Calculated properties

CsMnCoCl6 (space group P312); DFT-PBEsol; cell volume per atom: 28.2 Å^3/atom
monoclinic Cu2SiSe3 (space group Cc); PET-OMat-S+D3(BJ) (machine-learned potential); cell volume per atom: 20.4 Å^3/atom
orthorhombic BiSc5Se4 (space group Immm), +0.5% biaxial strain in the (001) plane; DFT-r2SCAN; cell volume per atom: 21.9 Å^3/atom
Sc4S4TeSe (space group C2/m); HSE06+D3; cell volume per atom: 23.9 Å^3/atom
CaNiSi2 (space group Cmcm); DFT (LDA); cell volume per atom: 16.0 Å^3/atom
KNbO3 (space group Pm-3m), -0.5% uniaxial strain along [001]; MACE-MPA-0 (machine-learned potential); cell volume per atom: 13.3 Å^3/atom; vs measured: unstrained KNbO3 (P4mm): volume = 12.98 Å³/atom (diffraction)
monoclinic C26H12Br4FeO2S12 (space group C2/c), +2% biaxial strain in the (001) plane; r²SCAN+D3(BJ); cell volume per atom: 15.2 Å^3/atom; vs measured: unstrained C26H12Br4FeO2S12 (C2/c): volume = 15.47 Å³/atom (296 K, diffraction)
tetragonal Sn3AuRh4 (space group P4/mmm); DFT-PBEsol; cell volume per atom: 16.2 Å^3/atom
triclinic C6H4ClP3 (space group P-1); rVV10; cell volume per atom: 14.2 Å^3/atom
Fe5Co2 (space group C2/m), -1.5% uniaxial strain along [010]; MACE-MPA-0 (machine-learned potential); cell volume per atom: 11.7 Å^3/atom
SrScPt2Ga2 (space group P-3m1); DFT-r2SCAN; cell volume per atom: 20.7 Å^3/atom
tetragonal Ni2PtFeCo2 (space group P4mm); MACE-MPA-0 (machine-learned potential); cell volume per atom: 12.1 Å^3/atom
orthorhombic CTe2 (space group Cmce), at 1.5 GPa; DFT (LDA); cell volume per atom: 24.2 Å^3/atom
orthorhombic CuRuMoW (space group Pmm2), at 5 GPa; DFT-PBEsol; cell volume per atom: 13.7 Å^3/atom
cubic TiSrO3, -1.2% biaxial strain in the (111) plane; optB88-vdW; cell volume per atom: 12.0 Å^3/atom; vs measured: unstrained TiSrO3 (Pm-3m): volume = 11.85 Å³/atom (diffraction)
orthorhombic C10H6As4O4 (space group Fmmm); r²SCAN+D3(BJ)-ATM; cell volume per atom: 14.9 Å^3/atom
Ga6AlP6As (space group R3m), at 1 GPa; DFT-r2SCAN; cell volume per atom: 20.4 Å^3/atom
trigonal AlAsSiS (space group P3m1), -1% biaxial strain in the (0001) plane; rev-vdW-DF2; cell volume per atom: 22.4 Å^3/atom
tetragonal Cu2Zr8AsP (space group P4/m), at 10 GPa; DFT-PBEsol; cell volume per atom: 17.4 Å^3/atom
AlPO4 (space group P6222); MACE-MPA-0 (machine-learned potential); cell volume per atom: 14.6 Å^3/atom; vs measured: AlPO4 (P3221): volume = 12.88 Å³/atom (298 K, diffraction)
Cu3Al3SiSe8 (space group P-4); PET-MAD-S 1.6 (machine-learned potential); cell volume per atom: 22.4 Å^3/atom
orthorhombic AlTi5ZrP2 (space group Amm2); DFT-HSE06; cell volume per atom: 16.1 Å^3/atom
rhombohedral Rh3Li2NaS6 (space group R-3), +0.8% uniaxial strain along [0001]; SevenNet-l3i5 (machine-learned potential); cell volume per atom: 16.9 Å^3/atom
hexagonal CsBrCl2 (space group P63/mmc), +1% biaxial strain in the (0001) plane; DFT-r2SCAN; cell volume per atom: 51.3 Å^3/atom
trigonal La2BaSe3 (space group P-3m1); DFT-PBEsol; cell volume per atom: 29.4 Å^3/atom
orthorhombic ZrK2Cs2Se4 (space group C222); DFT-r2SCAN; cell volume per atom: 49.6 Å^3/atom
monoclinic BiInBa2P (space group P21/m), at 0.5 GPa; SevenNet-l3i5 (machine-learned potential); cell volume per atom: 36.9 Å^3/atom
monoclinic SnPTe3 (space group Pm), Pm order with 50% unlike pairs; DFT-r2SCAN; cell volume per atom: 31.5 Å^3/atom
orthorhombic Ni3Sb2 (space group Ibam), -1% biaxial strain in the (001) plane; SevenNet-0 (machine-learned potential); cell volume per atom: 16.0 Å^3/atom
monoclinic SnY4Te4 (space group C2/m), -0.75% biaxial strain in the (100) plane; MACE-MPA-0 (machine-learned potential); cell volume per atom: 32.9 Å^3/atom
trigonal MnSrNa2P2O8 (space group P-3m1); DFT-HSE06; cell volume per atom: 12.2 Å^3/atom
Rb2ZrBr5Cl (space group I4mm); DFT-HSE06; cell volume per atom: 35.3 Å^3/atom